With r2SCAN+SOC, we obtain for the MgZr3Pt2PdAl2 (010) surface in No. 38 (12.4 Å slab) a calculated E_gap of 0.00 eV. With hybrid DFT (HSE06), we obtain for the (110) surface of Mg-Mn-Au compound MgMnAu2 in No. 123 (11.3 Å slab) a calculated E_gap of 0.00 eV. Calculations on ZnInNO in No. 29 with DFT-PBEsol (remark: doubtful: the gap is so narrow that the bands may be crossed or inverted) yield a calculated E_gap of 0.12 eV. Calculations on La2Lu2Te2SeS in No. 10 with HSEsol yield a calculated E_gap of 0.00 eV. With HSEsol+SOC, we obtain for a (101) film of Sr2Sb2Te (about 12 Å thick (on the ordered crystal's own axes), with Bi for the outermost Sb) a calculated E_gap of 0.37 eV. Calculations on BeZnS2 in Pmn21 with DFT-PBEsol yield a calculated E_gap of 2.70 eV. With WC, we obtain for the (110) surface of LaYRuCu in F-43m (7.3 Å film) a calculated E_gap of 0.00 eV. When LiMgN (alloy, Fm-3m) is measured, the band gap is 3.2 eV (photoacoustic spectroscopy). Calculations on LiMgN (lithium magnesium nitride) in No. 216 with hybrid DFT (HSE06) yield a calculated E_gap of 3.54 eV. With DFT (r2SCAN), we obtain for the (110) surface of Ti2FeIn in P4/mmm (8.2 Å film) a calculated E_gap of 0.00 eV. With N12, we obtain for the (100) surface of BaCaTe4 (barium calcium telluride) in No. 125 (10.3 Å slab) a calculated E_gap of 0.97 eV. Calculations on the Ba2Zn2SiSn (11-20) surface in No. 187 (9.0 Å slab) with hybrid DFT (HSE06) yield a calculated E_gap of 0.52 eV. Calculations on the (100) surface of La-Pd-Zn-Ga compound LaPdZnGa2 in No. 119 (6.5 Å slab) with hybrid DFT (HSE06) yield a calculated E_gap of 0.00 eV. Calculations on the Ag2TeI4 (101) surface in No. 87 (11.0 Å slab) with DFT (LDA) yield a calculated E_gap of 1.36 eV. With hybrid DFT (HSE06), we obtain for Y2SiGeO7 in No. 78 a calculated E_gap of 6.34 eV. With DFT (LDA), we obtain for the (110) surface of CdZnTe2 (cadmium zinc telluride) in No. 26 (7.7 Å slab) a calculated E_gap of 1.50 eV. With hybrid DFT (HSE06), we obtain for the (11-20) surface of Co-Ag-Cu compound CoAg3Cu2 in No. 156 (4.1 Å slab) a calculated E_gap of 0.00 eV. Calculations on the HgGaSbTe (11-20) surface in No. 160 (11.1 Å slab) with hybrid DFT (HSE06) yield a calculated E_gap of 1.23 eV. With hybrid DFT (HSE06), we obtain for YScSe2O6F2 in Pm a calculated E_gap of 5.33 eV. Calculations on the (10-10) surface of Pt2ZnGe2 (platinum zinc germanide) in No. 164 (11.2 Å slab) with HISS yield a calculated E_gap of 0.00 eV. Calculations on the (001) surface of Sc2Hf2N3 (scandium hafnium nitride) in No. 12 (10.8 Å slab) with HISS yield a calculated E_gap of 0.00 eV. Calculations on Cs3Ag2Cl3IBr in I-4m2 with WC yield a calculated E_gap of 1.55 eV. With hybrid DFT (HSE06), we obtain for the (11-20) surface of IrF3 (iridium fluoride) in No. 167 (12.4 Å slab) a calculated E_gap of 2.13 eV. Calculations on Mg3ZnS3Te in No. 6 with HSEsol yield a calculated E_gap of 2.85 eV. Calculations on TlCO2H in Pnna with DFT-PBEsol yield a calculated E_gap of 3.28 eV.